Zr2SiGeO8 [I-4m2], -1% biaxial strain in the (110) plane by QSGW → calculated band gap 8.15 eV
RaAlInTe4 [#23], ε_[100] = +1.2%, uniaxial by hybrid DFT (HSE06) → calculated band gap 2.04 eV
CaCu5-type SrPt5 by HSEsol → calculated band gap 0.00 eV
lanthanum niobate [#14] by DFT-PBEsol → calculated band gap 2.20 eV; vs experiment: LaNbO4 (monoclinic fergusonite, C2/c): band gap = 4.35 eV (powder, UV-vis diffuse reflectance)
Hf3TaN4 [P4/mmm] by DFT-PBEsol → calculated band gap 0.00 eV
zincblende nickel mononitride by PBEsol+DMFT → calculated band gap 0.00 eV
LaIrAu [#187] by DFT (r2SCAN) → calculated band gap 0.00 eV
tantalum mononitride [#189], at 8 gigapascals by HISS → calculated band gap 0.00 eV; vs experiment: TaN (ε, hexagonal, P-62m) at ambient pressure: band gap = 0 eV (a metal, no gap)